{"compound": "Y2O3", "space_group": "R-3", "method": "DFT-HSE06", "calculated smallest direct band-gap energy E_g,dir [eV]": 5.74, "calculated density [g cm⁻³]": 5.03, "observed": "Y2O3 (Ia-3): band gap = 5.6 eV (approximate value); Y2O3 (cubic, Ia-3): density = 5.03 g/cm³ (X-ray density)"}
{"compound": "(013)-oriented W3Cr5 surface", "space_group": "Amm2, no. 38", "system": "no spin", "method": "DFT-PBEsol", "surface formation energy [J m-2]": 3.67}
{"compound": "(011)-oriented Sc5Ga3 surface", "space_group": "Pbam, no. 55", "method": "r²SCAN+rVV10", "remark": "perhaps lowered by a distortion", "surface formation energy [J m-2]": 1.67}
{"compound": "delafossite CuAlO2", "space_group": "R-3m", "method": "r²SCAN+rVV10, averaged at 300 K", "⟨m_h*⟩ [m_e]": 2.34, "observed": "hole mass = 0.9 m_e (delafossite 3R, single crystal, in the basal plane, 300 K, ARPES)"}
{"compound": "Sm2Si2O7", "space_group": "Fd-3m, no. 227", "method": "DFT-r2SCAN", "remark": "4f moments left out", "total magnetic moment per atom [Bohr magnetons per atom]": 0.00}
{"compound": "ScFe2", "space_group": "Fd-3m", "system": "(210) surface", "method": "DFT-r2SCAN", "work function φ [eV]": 3.59}
{"compound": "InSn6Te8", "space_group": "R-3, no. 148", "method": "r²SCAN+rVV10", "interlayer sliding barrier [meV Å⁻²]": 9.23, "sliding barrier ΔE_slide (larger value if there are two inequivalent gaps) [meV Å⁻²]": 9.23}
{"compound": "MgZnTeSe", "space_group": "P3m1, no. 156", "system": "start: r²SCAN", "method": "G₀W₀@r²SCAN", "lowest direct r2SCAN+G0W0 bandgap [eV]": 3.02, "E_g,dir − E_g (G0W0 on r2SCAN) [eV]": 0.00}
{"compound": "TiIrCu", "space_group": "P6_3/mmc, no. 194", "method": "DFT-r2SCAN", "enthalpy of formation [eV per atom]": -0.48}
{"compound": "ZnCN2", "space_group": "I-42d, no. 122", "method": "r²SCAN+rVV10", "smallest splitting between the lowest and next conduction bands near the conduction band minimum [eV]": 0.83, "m*_e along the lightest axis [m_e]": 0.74, "effective electron mass m_n* in the direction of largest mass [m_e]": 0.81, "absolute CBM offset between spin channels [eV]": 0.00, "interband spacing to the next-higher band at the electron band edge [eV]": 0.95, "closest approach in energy of the top valence band to the next lower band around the VBM [eV]": 0.06}
{"compound": "HfNiAu", "space_group": "Pnma, no. 62", "method": "DFT-r2SCAN", "enthalpy of formation [eV per atom]": -0.48}
{"compound": "TiV7", "space_group": "R-3m", "method": "DFT-r2SCAN", "enthalpy of formation [eV per atom]": 0.02}